| Crystal | Symmetry | Case | measured | Method | Atomic volume [Å^3/atom] |
|---|---|---|---|---|---|
| L10 AuCu | P4/mmm | - | volume = 14.39 Å³/atom (diffraction) | WC | 14 |
| rock-salt calcium sulfide | - | - | volume = 23.03 Å³/atom (diffraction) | rSCAN | 23 |
| tetragonal Fe2PtMn9 | P4/mmm | uniaxial strain ε = -1.5% along [100] | - | SevenNet-0 (machine-learned potential) | 11 |
| TaC | F-43m | - | TaC (Fm-3m): volume = 11.04 Å³/atom (diffraction) | AM05 | 14 |
| Zr4Al3C6 | P63/mmc | at 10 GPa | - | DFT-r2SCAN | 12 |
| cubic AlCu | Pm-3m | pressure: 2 GPa | AlCu (C2/m) at ambient pressure: volume = 14.03 Å³/atom (diffraction) | EAM (force field) | 11 |
| orthorhombic AgTlTe | Pnma | - | volume = 27.44 Å³/atom (diffraction) | DFT-PBEsol | 27 |
| rhombohedral CdB2ZrO6 | R-3 | biaxially strained by +2% in the (0001) plane | - | DFT-PBE | 11 |
| stannite-type Cu2ZnGeTe4 | - | biaxially strained by +2% in the (100) plane | - | DFT-PBE | 29 |
| orthorhombic LaLuO3 (lanthanum lutetium oxide) | Pnma | biaxially strained by -0.8% in the (010) plane | - | MACE-MPA-0 (machine-learned potential) | 15 |
| Th2N2BrCl | P21/m | -3% biaxial strain in the (001) plane | - | DFT-r2SCAN | 20 |
| rhombohedral In4GaAl2P7 | R3m | - | - | GFN1-xTB (tight binding) | 24 |
| tetragonal SnO2 (tin dioxide) | P4_2/nmc | - | SnO2 (P42/mnm): volume = 11.91 Å³/atom (diffraction) | AM05 | 12 |
| hexagonal TaCrMo2N4 | P-6m2 | uniaxial strain ε = -2.25% along [11-20] | - | PET-OMat-S (machine-learned potential) | 10 |
| layered perovskite KLaTiO4 | - | biaxially strained by +1.6% in the (001) plane | unstrained KLaTiO4 (P4/nmm): volume = 14.20 Å³/atom (298 K, diffraction) | DFT-PBEsol | 14 |
| cubic Pd2AgCu | Fm-3m | - | - | DFT-PBEsol | 14 |
| hexagonal InGaO3 | P6_3/mmc | - | volume = 11.42 Å³/atom (diffraction) | DFT-PBE | 12 |
| rhombohedral InGaAl2O6 | R3 | - | - | PET-OMAD-S (machine-learned potential) | 10 |
| SnSi5C6 | P3m1 | at 6 GPa | - | DFT-r2SCAN | 11 |
| wurtzite indium nitride | P6_3mc | pressure: 3 GPa | InN (P63mc) at ambient pressure: volume = 15.39 Å³/atom (diffraction) | GFN1-xTB (tight binding) | 17 |
| hexagonal ZnTe (zinc telluride) | P6_3mc | uniaxial strain ε = +1.5% along [11-20] | unstrained ZnTe (F-43m): volume = 28.22 Å³/atom (diffraction) | Stillinger-Weber (force field) | 29 |
| monoclinic Pb4ZnS2Te3 | Cm | - | - | PET-OMat-S (machine-learned potential) | 33 |
| tetragonal SnZnO2 | P4mm | pressure: 4 GPa | - | PBE+D3 | 14 |
| orthorhombic Y2AlSi2 | Immm | biaxially strained by +1.5% in the (001) plane | unstrained Y2AlSi2 (Immm): volume = 20.17 Å³/atom (diffraction) | PET-OMat-S (machine-learned potential) | 21 |